Calculated properties

Crystal	Space group	System	Method	Remark	Result	lab value
BaPbCl₂F₂	No. 99	-	HSE06	-	magnetic moment 0.0 μB/atom	-
alpha-Cu₃V₂O₈	No. 2	-	r²SCAN+U	-	volume per atom 12 Å^3/atom	volume = 11.98 Å³/atom (diffraction)
Co₃Al₃Si	No. 166	-	r2SCAN	-	root-mean-square Fermi speed ⟨v_F²⟩^(1/2) 6.28 10⁵ m/s; ω_p,a 5.49 eV; plasma frequency along the b axis 5.49 eV; plasma frequency for light polarized along c 5.37 eV	-
Mg₂Zr₃Pd₃	No. 193	-	r2SCAN	-	magnetic moment 0.0 μB/atom	-
BiMgS₂Br	No. 12	neutral vacancy on the Bi sublattice	r2SCAN	-	total magnetic moment difference (cell with one vacancy minus perfect cell) 1 Bohr magnetons	-
MgSnN2	Pna21	-	r²SCAN+rVV10	-	volume per atom 14 Å^3/atom	-
BaSrTi₂O₆	No. 123	(001)-oriented surface	r2SCAN	with the H2O split	adsorption energy E_ads of H₂O on a surface metal or metalloid cation -1.04 eV; ΔΔE_ads(H₂O − NH₃) at a metal/metalloid ion site 0.02 eV	-
ScRuIn	P-62m	-	r2SCAN	-	ρ_calc 7.75 g/cm3; ΔE vs. competing phases 112 meV/atom; E_coh 4.64 eV per atom; total DOS at the Fermi energy 0.79 per eV per atom	-
Rb2C2O4	Pbam	-	G0W0 with the Bethe-Salpeter equation (from r²SCAN)	-	calculated G0W0+BSE optical gap 4.06 eV; lowest zero-momentum exciton energy E_X (G0W0/BSE) 4.06 eV; calculated binding energy of the exciton associated with the optical gap 2.77 eV	-
Sc₃CO₂	No. 71	(105)-oriented surface	r2SCAN	-	work function φ 2.0 eV	-
Ca₄Bi₂O₉	No. 165	-	r2SCAN	-	ρ_calc 5.53 g/cm3; ΔE vs. competing phases 7 meV/atom; E_coh 4.82 eV per atom	-
BaGeTeO₆	No. 188	-	r2SCAN	-	E_form -2.0 eV per atom	-
Nb₄₈InSi₁₅	No. 1	-	r2SCAN	-	bulk modulus K 187 GPa	-
rhombohedral perovskite BaTiO₃	-	-	HSEsol	-	E_form -3.3 eV per atom	BaTiO3 (P4mm): formation enthalpy = -1660 kJ/mol (298 K, Barin's thermochemical tables)
La₂O₂Te	No. 139	(001)-oriented surface	r2SCAN	may be polar	specific surface energy 1.6 J/m^2	-
NiGe₂	No. 64	-	r2SCAN	-	smallest principal value of the plasma frequency tensor 3.56 eV; max. eigenvalue of the ω_p tensor 5.91 eV; ω_p,a 3.56 eV; plasma frequency along the b axis 5.75 eV; plasma frequency for light polarized along c 5.91 eV; root-mean-square Fermi speed ⟨v_F²⟩^(1/2) 6.47 10⁵ m/s	-
norsethite BaMg(CO₃)₂	No. 167	-	r²SCAN+U ΔSCF, scaled to measurement	-	estimated E_abs (Ce³⁺, lowest 4f→5d) 3.87 eV	-
LaPtI	No. 164	without spin polarization	r2SCAN	-	E_form -1.5 eV per atom	-
Ta4BeAl	P4/mcc	-	r2SCAN	-	ρ_calc 13.22 g/cm3; ΔE vs. competing phases 1 meV/atom; E_coh 6.78 eV per atom; total DOS at the Fermi energy 0.47 per eV per atom	-
HoMoB4	Pbam	-	r²SCAN+rVV10	-	volume per atom 10 Å^3/atom	-
NaSnSbTe₃	No. 12	-	r²SCAN+rVV10	-	calculated E_gap 0.4 eV	-
PrRh₂Zn₄	No. 136	-	r2SCAN	-	modulus of rigidity 27 GPa; E-modulus 75 GPa	-
Pt₂Bi₃Sb	No. 4	(201̄)-oriented surface	r2SCAN	-	work function φ 4.5 eV	-
Na₂Ni₂B₁₂O₂₁	No. 15	-	r2SCAN	-	site magnetic moment (max.) 1.67 Bohr magnetons; magnetization 0.00 T; magnetic energy difference ΔE = E_other − E_FM (lowest-energy other order) -3 meV per magnetic atom	-